Computed values

With GGA-PBE, we obtain for a neutral B interstitial in rhombohedral Sb in R-3m (32-atom cell) an electronic DOS in a window of about ±0.4 eV centered on the Fermi energy of 0.334 states/eV per atom.
Calculations on chlorine at the selenium position (Cl_Se) (next to 2 Hf and 1 Ti) in a sheet of HfTiSe4 (dopant: Cl, 12.5%) with GGA-PBE (remark: doubtful) yield an electronic DOS in a window of about ±0.4 eV centered on the Fermi energy of 0.365 states/eV per atom.
With GGA-PBEsol, we obtain for TiNbRu2 in Fm-3m, no. 225 (remark: doubtful) an electronic DOS in a window of about ±0.4 eV centered on the Fermi energy of 0.850 states/eV per atom.
With GGA-PBEsol, we obtain for tungsten at the hafnium position (W_Hf) (3-fold site) in Hf8C5 in R-3m, no. 166 (1 out of 16) an electronic DOS in a window of about ±0.4 eV centered on the Fermi energy of 0.362 states/eV per atom.
With r²SCAN, we obtain for a neutral platinum vacancy (V_Pt) in Pt2Si3 in P6_3/mmc, no. 194 (30-atom supercell) an electronic DOS in a window of about ±0.4 eV centered on the Fermi energy of 0.226 states/eV per atom.
Calculations on lead at the bismuth position (Pb_Bi) in BiRuO3 in R3c, no. 161 (1 out of 6) with GGA-PBEsol yield an electronic DOS in a window of about ±0.4 eV centered on the Fermi energy of 0.628 states/eV per atom.
With WC, we obtain for B1 HfC an electronic DOS in a window of about ±0.4 eV centered on the Fermi energy of 0.148 states/eV per atom.
Calculations on HfTiSi2 in Pmc2_1, no. 26 with GGA-PBE yield an electronic DOS in a window of about ±0.4 eV centered on the Fermi energy of 0.366 states/eV per atom.
With r²SCAN, we obtain for sulfur at the nitrogen position (S_N) (site 2 of 3) in Zr4TiN5 in R-3m, no. 166 (dopant: S, 6.67%) an electronic DOS in a window of about ±0.4 eV centered on the Fermi energy of 0.361 states/eV per atom.
With GGA-PBE, we obtain for a neutral nitrogen vacancy (V_N) (next to 6 Sc) in Sc3TiN4 in Pm-3m, no. 221 (32-atom supercell) an electronic DOS in a window of about ±0.4 eV centered on the Fermi energy of 0.221 states/eV per atom.
With DFT-LDA, we obtain for Sn3CSi12 in I-4m2, no. 119 an electronic DOS in a window of about ±0.4 eV centered on the Fermi energy of 0.197 states/eV per atom and an alloy formation enthalpy from the P-4m2 parent compounds SnSi3 and CSi3 of 115.1 meV per atom.
Calculations on palladium at the platinum position (Pd_Pt) in FePtNi6 in P4/mmm, no. 123 (1 out of 4) with GGA-PBEsol yield an electronic DOS in a window of about ±0.4 eV centered on the Fermi energy of 1.216 states/eV per atom, a spin polarization near the Fermi level of -47.28 %, a net μ_spin per cell of 26.84 μB and a max. atomic spin moment ms of 2.808 μB.
With vdW-DF-cx, we obtain for silver at the platinum position (Ag_Pt) in L12 PtNi3 (dopant: Ag, 25%) an electronic DOS in a window of about ±0.4 eV centered on the Fermi energy of 1.508 states/eV per atom, a spin polarization near the Fermi level of -57.57 %, a net μ_spin per cell of 9.041 μB and a max. atomic spin moment ms of 0.672 μB.
Calculations on a neutral O interstitial in LaPd2Sb2 in P4/nmm (30-atom cell) with r²SCAN yield an electronic DOS in a window of about ±0.4 eV centered on the Fermi energy of 0.402 states/eV per atom.
Calculations on tantalum at the zirconium position (Ta_Zr) in ZrAgCu4 in F-43m, no. 216 (1 out of 4) with GGA-PBE (remark: doubtful: the average over energy may be far from the value at the Fermi level itself, and can even change the other way) yield an electronic DOS in a window of about ±0.4 eV centered on the Fermi energy of 0.447 states/eV per atom.
With DFT-LDA, we obtain for substitutional tantalum (Ta_Mo) in body-centered cubic Mo (dopant: Ta, 12.5%) (remark: doubtful: differences from other cells or methods may come from unequal k-meshes, smearings or other settings) an electronic DOS in a window of about ±0.4 eV centered on the Fermi energy of 0.549 states/eV per atom.
With AM05, we obtain for nickel at the aluminum position (Ni_Al) in RhAl2 in Fm-3m, no. 225 (1 out of 16) (remark: doubtful) an electronic DOS in a window of about ±0.4 eV centered on the Fermi energy of 0.492 states/eV per atom.
Experiment gives Co2B (I4/mcm) an ordered moment of 0.8 μB (tetragonal CuAl2-type, for Co). Calculations on Co2B in I4/mcm, no. 140 with GGA-PBE yield an electronic DOS in a window of about ±0.4 eV centered on the Fermi energy of 1.036 states/eV per atom, a spin polarization near the Fermi level of -51.54 % and a max. atomic spin moment ms of 1.099 μB.
Calculations on phosphorus at the selenium position (P_Se) (next to 3 Pt) in TaPtSe4 in P-3m1, no. 164 (1 out of 16) with rev-vdW-DF2 yield an electronic DOS in a window of about ±0.4 eV centered on the Fermi energy of 0.444 states/eV per atom.
With GGA-PBEsol, we obtain for a neutral titanium vacancy (V_Ti) in HfTiNb2N4 in Pmm2, no. 25 (32-atom supercell) an electronic DOS in a window of about ±0.4 eV centered on the Fermi energy of 0.375 states/eV per atom.
Calculations on silicon at the germanium position (Si_Ge) (4-fold site) in LaIrGe3 in I4mm, no. 107 (dopant: Si, 16.7%) with DFT-LDA yield an electronic DOS in a window of about ±0.4 eV centered on the Fermi energy of 0.320 states/eV per atom.
Calculations on a neutral Ta-on-Nb antisite (site 1 of 2) in HfTaNb2N4 in P3m1 (32-atom cell) with r2SCAN+rVV10 yield an electronic DOS in a window of about ±0.4 eV centered on the Fermi energy of 0.228 states/eV per atom.
Calculations on bismuth at the sulfur position (Bi_S) (next to 3 Nb) in HfNbS4 in P-3m1, no. 164 (dopant: Bi, 6.25%) with rev-vdW-DF2 yield an electronic DOS in a window of about ±0.4 eV centered on the Fermi energy of 0.347 states/eV per atom.
Calculations on a neutral Cu-on-Al antisite in AlCu in C2/m (36-atom cell) with GGA-PBE (remark: doubtful) yield an electronic DOS in a window of about ±0.4 eV centered on the Fermi energy of 0.336 states/eV per atom.
With GGA-PBEsol, we obtain for antimony at the silicon position (Sb_Si) (8-fold site) in Y2Sc2Si3 in P-6m2, no. 187 (1 out of 12) an electronic DOS in a window of about ±0.4 eV centered on the Fermi energy of 0.609 states/eV per atom.
Calculations on the neutral hydrogen interstitial (H_i) in beta-MoB2 (24-atom supercell) with GGA-PBEsol yield an electronic DOS in a window of about ±0.4 eV centered on the Fermi energy of 0.264 states/eV per atom.
Calculations on the neutral nitrogen self-interstitial (N_i) in ZrTiN2 in P3m1, no. 156 (36-atom supercell) with GGA-PBEsol yield an electronic DOS in a window of about ±0.4 eV centered on the Fermi energy of 0.300 states/eV per atom.
With DFT-LDA, we obtain for tellurium at the antimony position (Te_Sb) in Ga2PSb in P3m1, no. 156 (1 out of 9) (remark: doubtful) an electronic DOS in a window of about ±0.4 eV centered on the Fermi energy of 0.132 states/eV per atom.
Calculations on nitrogen at the boron position (N_B) (site 3 of 3) in Ta5B6 in Cmmm, no. 65 (dopant: N, 16.7%) with DFT-LDA yield an electronic DOS in a window of about ±0.4 eV centered on the Fermi energy of 0.272 states/eV per atom.
Calculations on carbon at the nitrogen position (C_N) (next to 1 Hf, 3 Ti and 2 Zr) in HfZrTi4N6 in C2/m, no. 12 (dopant: C, 16.7%) with GGA-PBEsol yield an electronic DOS in a window of about ±0.4 eV centered on the Fermi energy of 0.350 states/eV per atom.
Calculations on the neutral hydrogen interstitial (H_i) in Pt in Fm-3m, no. 225 (27-atom supercell) with GGA-PBE yield an electronic DOS in a window of about ±0.4 eV centered on the Fermi energy of 1.422 states/eV per atom.
With GGA-PBEsol, we obtain for Ba2Fe4P3Br3 in Amm2, no. 38 an electronic DOS in a window of about ±0.4 eV centered on the Fermi energy of 0.654 states/eV per atom, a spin polarization near the Fermi level of -28.71 % and a max. atomic spin moment ms of 2.414 μB.